{"formula": "Fe2Si", "sg": "P4/mmm", "case": "no spin", "xc": "r2SCAN-L", "density of states within about 0.4 eV of the Fermi level [states/eV per atom]": 1.120}
{"formula": "NaSrCoH6", "sg": "F-43m", "xc": "HSE06 hybrid DFT", "mean electron effective mass [m_e]": 0.75}
{"formula": "BaMnOsO6", "sg": "P-31m", "xc": "DFT-LDA", "calculated band gap [eV]": 0.00}
{"formula": "Sc2Y2GaN5", "sg": "R-3m", "case": "on the lattice of Sc2In2GaN5", "xc": "evGW0@r2SCAN", "calculated band gap [eV]": 0.79}
{"formula": "InAl2PSb2", "sg": "Cm", "xc": "r2SCAN meta-GGA", "remark": "doubtful", "mean electron effective mass [m_e]": 0.32}
{"formula": "Ni3Au3Ga2", "sg": "Pmmm", "xc": "DFT (PBEsol)", "elastic Debye temperature [K]": 258.5}
{"formula": "YFeIrSi2", "sg": "I-4m2", "xc": "MACE-MPA-0 (machine-learned potential)", "volume [Å³/atom]": 15.9}
{"formula": "Co3Zn2B2", "sg": "Cmmm", "case": "spins ferromagnetic", "xc": "DFT (PBEsol)", "volume [Å³/atom]": 9.6}
{"formula": "Na2LiAg3C6", "sg": "R32", "xc": "r2SCAN meta-GGA", "formation energy [eV/atom]": 0.32}
{"formula": "CTe2", "sg": "Cmce", "case": "at 6 GPa", "xc": "HSE06+D3(BJ)", "volume [Å³/atom]": 20.4}
{"formula": "K3AuSn4", "sg": "Pmmn", "case": "at 1 GPa", "xc": "DFT (PBEsol)", "mean electron effective mass [m_e]": 0.22}
{"formula": "YbCo2O4", "sg": "P2/m", "xc": "PET-OMat-S (machine-learned potential)", "volume [Å³/atom]": 12.2}
{"formula": "ZrZnPbAl", "sg": "Pmmm", "xc": "PET-OMat-S (machine-learned potential)", "bulk modulus [GPa]": 78}
{"formula": "cubic Nb3Sn", "xc": "rSCAN", "volume [Å³/atom]": 18.6, "lab value": "volume 18.49 Å³/atom (diffraction)"}
{"formula": "Ru3Al2B2", "sg": "Cmmm", "xc": "DFT (PBEsol)", "formation energy [eV/atom]": -0.48}
{"formula": "Au6Si2O7", "sg": "C2/m", "xc": "HSE06 hybrid DFT", "remark": "doubtful", "calculated band gap [eV]": 0.35}
{"formula": "ZrMo2Se8", "sg": "P-3m1", "xc": "HSE06+D3(BJ)", "mean electron effective mass [m_e]": 0.63}
{"formula": "Y4Sn3Si5", "sg": "C2", "xc": "r2SCAN meta-GGA", "formation energy [eV/atom]": -0.43}
{"formula": "InNbO4", "sg": "P2/c", "case": "+1.5% uniaxial strain along [010]", "xc": "evGW@r2SCAN", "remark": "doubtful: the step to a band edge, which was taken from another method's bands, may not hold here", "calculated band gap [eV]": 5.47}
{"formula": "Eu3SnZnTe5", "sg": "R3m", "case": "+3% biaxial strain in the (0001) plane", "xc": "r2SCAN meta-GGA", "calculated band gap [eV]": 0.00}
{"formula": "Li2AgF3", "sg": "P-3m1", "case": "at 1.5 GPa", "xc": "HSE06 hybrid DFT", "lattice constant a [Å]": 2.933, "lattice constant c [Å]": 8.031, "density [g/cm³]": 4.959, "mean distance to the nearest neighbour [Å]": 2.095, "shortest distance from F to its first shell of neighbours [Å]": 2.017, "longest distance from F to its first shell of neighbours [Å]": 2.038}
{"formula": "Ti2Bi", "sg": "I4/mmm", "case": "at 2 GPa", "xc": "r2SCAN meta-GGA", "change in volume [%]": -2.326}
{"formula": "BeCdZnSe3", "sg": "Imm2", "xc": "HSE06 hybrid DFT", "volume [Å³/atom]": 22.7}
{"formula": "MoH3F3", "sg": "R3m", "case": "at 12 GPa", "xc": "G0W0+BSE", "binding energy of the lowest direct exciton [eV]": 2.128, "energy of the lowest bright exciton [eV]": 3.394, "refractive index at 589 nm with excitons": 2.101}